Within PBE, TiAl3C3 in P63/mmc (+1% biaxial strain in the (0001) plane) is found to have a mean atomic volume of 11 A^3/atom. AuVC2O6 in R-3 was studied in MACE-MPA-0 (machine-learned potential) (remark: doubtful: it relaxed to a cell whose proportions differ from the given one's by over 8%), where its min. optical phonon freq. at Γ (imag. as negative) equals 36.70 1/cm. Within GFN1-xTB (tight binding), B5P3As2 in R3m is found to have a calculated smallest valence-to-conduction band gap at the same k-point of 2.889 eV. Within PBEsol, Li3Fe3PdO8 in R-3m ((0001) biaxial strain, ε = +0.8%) is found to have a total magnetic moment per atom of 1.0 μ_B/atom. Within PBE+D3(BJ), trigonal Se in P3221 (-1.6% uniaxial strain along [11-20]) is found to have a mean atomic volume of 24 A^3/atom. As measured, unstrained Se (P3221) has a volume of 27.10 Å³/atom (diffraction). Ag5NiSn2 in Pmm2 was studied in r²SCAN, where its mean atomic volume equals 18 A^3/atom. Within PBE+D3(BJ), In2TeSe in R3m (at 8 GPa) is found to have a calculated bandgap of 0.3 eV. NbMoAl6 in Cmmm was studied in r²SCAN, where its electronic density of states near the Fermi level (within about 0.2 eV) equals 0.362 states/eV per atom, its shear modulus (VRH average) equals 101.8 GPa, its Hill Young's modulus E_H equals 247.1 GPa, its ν_H equals 0.214, its speed of sound (longitudinal, polycrystalline) equals 7.662 km s⁻¹ and its v_t (polycrystal) equals 4.620 km s⁻¹.